LiScInAl (Pmmm, no. 47); DFT-PBEsol; volume: 18.9 Å³ per atom
Ti₂Sn (P6₃/mmc, no. 194), -1.5% uniaxial strain along [11-20]; HISS; volume: 17.6 Å³ per atom [experiment: unstrained Ti2Sn (P63/mmc): volume 17.81 Å³/atom (diffraction)]
AlB₂ (P6/mmm, no. 191), +1% uniaxial strain along [1-100]; PET-OMat-S (machine-learned potential); volume: 8.6 Å³ per atom
Pd₆AuCu₂Sn₃ (Pmmm, no. 47), -0.75% biaxial strain in the (010) plane; SevenNet-0 (machine-learned potential); volume: 16.3 Å³ per atom
NiAl₃ (Pmmm, no. 47), +1.6% biaxial strain in the (001) plane; SCAN; volume: 13.7 Å³ per atom
Co3Si (P63/mmc), +3% uniaxial strain along [1-100]; DFT-r2SCAN; volume: 10.3 Å³ per atom
La₃Ni₂S₆ (I4/mmm, no. 139), +2.4% biaxial strain in the (001) plane; DFT-r2SCAN; volume: 22.7 Å³ per atom
BaSrTi2O6 (P4mm); PET-MAD-S 1.6 (machine-learned potential); volume: 12.4 Å³ per atom
Mg₁₂Zn₂In₃Ga (P-6, no. 174), +2% biaxial strain in the (10-10) plane; DFT-HSE06; volume: 21.9 Å³ per atom
Pd3Se4 (C2/m), -1.5% uniaxial strain along [100]; DFT-r2SCAN; volume: 19.6 Å³ per atom
SnPt4S10 (C2/m), at 1.5 GPa; rev-vdW-DF2; volume: 18.7 Å³ per atom
MoCoGe (Pnma); DFT-PBEsol; volume: 13.1 Å³ per atom